[DFT-r2SCAN] Cs3Ag3As2 (space group R-3m, #166): reciprocal of the direction-averaged inverse hole effective mass = 1.036 mₑ
[DFT-PBEsol] Ni2Cu3Al3 (space group P-62m) (remark: without LO-TO splitting): top zone-centre optical mode = 379 1/cm
[DFT-PBEsol] Zr3GeO8 (space group I-42m, #121): volume per atom = 10.9 A^3/atom; vs measured: volume = 10.91 Å³/atom (diffraction)
[DFT-r2SCAN] Ti4Ta3VMn2 (space group Amm2, #38): volume per atom = 15.5 A^3/atom
[DSH] CdIn2SiN4 (space group I-42m, #121), at 15 GPa: computed minimum direct band gap = 2.710 eV
[PET-MAD-S 1.6+D3(BJ) (machine-learned potential)] SrBi2O4 (space group C2/m), +2% uniaxial strain along [001]: E(ε) − E(0) = 0.763 meV/atom, σ_uniaxial (tensile > 0) = 0.635 GPa
[DFT-r2SCAN] ordered Mg0.5Zn0.5Se (space group P-4m2, #115): lattice constant a = 4.094 Å, lattice parameter c = 5.827 Å, density = 4.209 g/cm³, mean nearest-neighbour distance = 2.493 Å, distance from selenium to the closest atom in its first coordination shell = 2.472 Å, longest Se–X distance (X = first-shell neighbor) = 2.554 Å
[OFR2] La2NiGa (space group Amm2, #38): volume per atom = 24.2 A^3/atom
[DFT-r2SCAN] ordered Ta0.5Nb0.5As2 (space group Cm, #8), -3% uniaxial strain along [001]: minimum optical phonon frequency ω_min at the Γ point (imaginary modes negative) = 131.0 1/cm
[rVV10] Po3TeSe8 (space group P2/m, #10): bulk elastic modulus = 32 GPa
[DFT-PBEsol] SbRh3 (space group Pm-3m, #221): electron-phonon coupling parameter = 0.188, conduction-electron mean free path at 300 K = 9.172 nm
[AK13] SnGeSeTe (space group P2_1/m, #11) (remark: doubtful): direction-averaged optical dielectric constant = 14.23, direction-averaged n(0) = 3.773